Computed values

Q: What does GGA-PBEsol give for perovskite cesium cadmium fluoride?
A: The a-axis lattice constant is 4.458 angstrom, the theoretical density is 5.667 g/cc, the mean nearest-neighbour (NN) spacing is 2.413 angstrom, the min. Cd–1NN distance is 2.229 angstrom and the maximum distance from Cd to its first-shell neighbors is 2.229 angstrom.
In the lab, CsCdF3 (Pm-3m) shows a = 4.467 Å (cubic perovskite, 300 K, synchrotron powder x-ray diffraction) and a density of 5.639 g/cm³ (perovskite (cubic), 298 K, X-ray).

Q: What does GGA-PBE give for NiCu4Zn5 (space group P4/mmm)?
A: The a-axis lattice constant is 2.723 angstrom, the c-axis lattice parameter is 17.39 angstrom, the theoretical density is 8.236 g/cc, the mean nearest-neighbour (NN) spacing is 2.584 angstrom, the min. Zn–1NN distance is 2.526 angstrom and the maximum distance from Zn to its first-shell neighbors is 2.723 angstrom.

Task: estimate the LDA result for C4 Ge1 Pb5 (space group R3m, no. 160).
Answer: a-axis lattice constant 3.795 angstrom, c-axis lattice parameter 48.61 angstrom, theoretical density 9.503 g/cc, mean nearest-neighbour (NN) spacing 2.313 angstrom, min. C–1NN distance 2.246 angstrom and maximum distance from C to its first-shell neighbors 2.316 angstrom

Q: What does GGA-PBE give for tetragonal lead titanate (-1% (110) biaxial strain)?
A: The a-axis lattice constant is 3.826 angstrom, the c-axis lattice parameter is 4.706 angstrom, the theoretical density is 7.304 g/cc, the mean nearest-neighbour (NN) spacing is 1.989 angstrom, the min. O–1NN distance is 1.746 angstrom and the maximum distance from O to its first-shell neighbors is 1.980 angstrom.
In experiments on unstrained PbTiO3 (tetragonal perovskite, P4mm), a = 3.902, c = 4.143 Å. In experiments on unstrained PbTiO3 (tetragonal, P4mm), the density is 7.95 g/cm³ (single crystal, 293 K).